DFT results

Compound; Space group; System; Method; Atomic volume [Å³/atom]; lab value
CuSb; P21/m; at 2 GPa; r2SCAN meta-GGA; 18.3; -
CuGaO2; Pna21; -0.8% biaxial strain in the (010) plane; HSE06 hybrid DFT; 11.9; unstrained CuGaO2 (Pna21): volume = 11.90 Å³/atom (293 K, diffraction)
GaAl5P4As2; Cm; -; PET-OMAD-S+D3(BJ) (machine-learned potential); 20.6; -
Pt3Al5; #65; -; r2SCAN meta-GGA; 14.6; -
Pd4Zn3Al; I4/mmm; -; HSE06 hybrid DFT; 14.2; -
NaAlSiTe4; #82; -; rSCAN; 35.2; -
SrSc2O4; #12; -; rev-vdW-DF2; 14.2; -
Ag5Li3; #123; -1% biaxial strain in the (110) plane; GGA-PBEsol; 16.8; -